Computed values

At the HSE06 level, Ge2 Si3 Sn1 (I-4m2) (-3.6% uniaxial strain along [001]) shows a calculated bandgap energy of 0.57 eV.

At the optB86b-vdW level, Y2ScInN4 (P4/mmm) (+3% biaxial strain in the (001) plane) shows a strain-induced change in total energy of 24.00 meV/atom and a mean biaxial stress (tension positive) of 9.048 GPa.

According to PBEsol+SOC, Ca2 Cu1 Mo1 N2 (Pmmm) has a D(E) averaged from about 0.2 eV below to about 0.2 eV above EF of 0.630 states/eV per atom, a largest atomic spin magnetic moment of 1.275 μ_B and a maximum magnitude of the site-projected orbital moment of 0.003 μ_B.

According to MACE-MPA-0 (machine-learned potential), Lu1 Zr3 (Pmm2) has a volume per atom of 24.4 Å³/atom.

At the HSE06 level, Ag2 Cd1 S3 Se1 Si1 (Cm) (remark: without LO-TO splitting) shows an ω_max(Γ) of 507 cm-1.

At the QSGW level, Al3 P2 Sb1 (I-4m2) (-1% uniaxial strain along [001]) shows a calculated bandgap energy of 1.90 eV.

According to PBEsol, B7P2Bi3Sb2 (R3m) (at 5 GPa) (remark: doubtful: the gap is so narrow that the bands may be crossed or inverted) has a calculated Eg (direct) of 0.259 eV.

At the HSE06 level, Bi3 Br1 O4 (P4/mmm) shows an absorption edge at α = 10 μm⁻¹ of 4.150 eV, a spectral reflectance at 589 nm of 16.80 %, a RI at 589 nm of 2.389, an absorption index k at 589 nm of 0.000, a RI at 193 nm of 2.457 and an absorption index k at 193 nm of 1.259.

At the PBEsol level, Mo1 Nb1 Si2 (P3m1) shows an elastic constant C33 of 320.3 GPa, an elastic constant C44 of 169.0 GPa and a ν (Hill average) of 0.383.

According to PET-OMAD-S (machine-learned potential), Ag1 Ga2 V1 (P4/mmm) has a Voigt–Reuss–Hill shear modulus of 19.13 GPa, a Hill-averaged Young's modulus of 54.37 GPa, an elastic constant C11 of 213.3 GPa, an elastic constant C12 of 59.18 GPa, an elastic constant C13 of 96.20 GPa and an elastic constant C33 of 124.3 GPa.

At the PET-OMAD-S (machine-learned potential) level, MgCuZnCdSe4 (I-4) (remark: without LO-TO splitting) shows an ω_max(Γ) of 279 cm-1.

At the PBEsol level, C1 N3 Nb2 Zr2 (P4mm) shows a volume per atom of 11.3 Å³/atom.

At the PBEsol level, Bi1 Pd4 Sn1 (F-43m) (on the lattice of Ag4SnBi) shows a wavenumber of the lowest-lying optical phonon at the Brillouin zone centre (negative if imaginary) of -80.90 cm-1.

According to r²SCAN, LiAg2NbSe4 (P-42m) has a formation energy per atom of -0.73 eV/atom.

In the lab, Ba1 Cu2 Ge1 S4 (P31) at ambient pressure shows a volume of 21.65 Å³/atom (diffraction). At the AM05 level, Ba1 Cu2 Ge1 S4 (P3121) (at 1 GPa) shows a volume per atom of 20.9 Å³/atom.

According to PBEsol, B1 Ga1 P2 (Pmc21) has a formation energy per atom of -0.26 eV/atom.

According to r²SCAN, C6 Cu3 Fe1 N6 (P-31m) has a formation energy per atom of 0.29 eV/atom.

According to PET-OMat-S (machine-learned potential), Zn3CdSb8 (P1) has a volume per atom of 33.7 Å³/atom.

According to MS0, NbCoMo4 (Cmm2) (+2.4% biaxial strain in the (001) plane, other dimensions held) has a D(E) averaged from about 0.2 eV below to about 0.2 eV above EF of 0.727 states/eV per atom.

At the PBEsol level, CaCu2 (Imma) shows a wavenumber of the lowest-lying optical phonon at the Brillouin zone centre (negative if imaginary) of 100.9 cm-1, an EPC constant λ of 0.186 and a mean free path le of conduction electrons at 300 K of 16.95 nm.

According to PBEsol, Co1 Rh2 Zn1 (P4/mmm) has a volume per atom of 12.8 Å³/atom.

According to r²SCAN, Cd2 O1 Te1 (P3m1) (at 1 GPa) has a D(E) averaged from about 0.2 eV below to about 0.2 eV above EF of 0.213 states/eV per atom and an average vF of 4.104 10⁵ m/s.

At the HSE06 level, Bi4 S1 Se1 Te4 (P2/m) (on the lattice of Sn4Te4SeS) shows a calculated Eg (direct) of 0.458 eV.

At the PET-MAD-S 1.6 (machine-learned potential) level, KCdYF6 (P312) shows a volume per atom of 18.3 Å³/atom.

At the r²SCAN+rVV10 level, Cr1 Mn2 Ni1 (Fm-3m) shows a D(E) averaged from about 0.2 eV below to about 0.2 eV above EF of 0.447 states/eV per atom, an average vF of 2.150 10⁵ m/s, an electron spin polarization in an energy window around EF of 70.24 % and a largest atomic spin magnetic moment of 3.839 μ_B.

At the SCAN level, As1 La1 P1 Rh2 (I4mm) shows a D(E) averaged from about 0.2 eV below to about 0.2 eV above EF of 0.711 states/eV per atom.

According to PBEsol, Cu1 P1 S3 (P42/mnm) (+2.4% uniaxial strain along [001]) (remark: doubtful) has an average high-frequency dielectric constant of 7.701 and a mean long-wavelength refractive index of 2.775.

According to r²SCAN, Cd2 Se3 Zn1 (Cc) has a formation energy per atom of -0.78 eV/atom.

At the HSE06 level, LaCoAl6 (P4/mmm) shows a calculated bandgap energy of 0.00 eV.

According to CAM-B3LYP, Mg1 Pb1 Se2 (P-3m1) has a volume per atom of 25.3 Å³/atom.

At the PET-MAD-S 1.6 (machine-learned potential) level, α-AgGaO2 (R-3m) (-3% uniaxial strain along [0001]) shows a strain-induced change in total energy of 13.51 meV/atom and an applied uniaxial stress (σ > 0 for tension) of -12.13 GPa.

According to r²SCAN, Ag1 Au1 Ba2 Se2 Te4 Y2 (Amm2) has an average high-frequency dielectric constant of 7.884 and a mean long-wavelength refractive index of 2.808.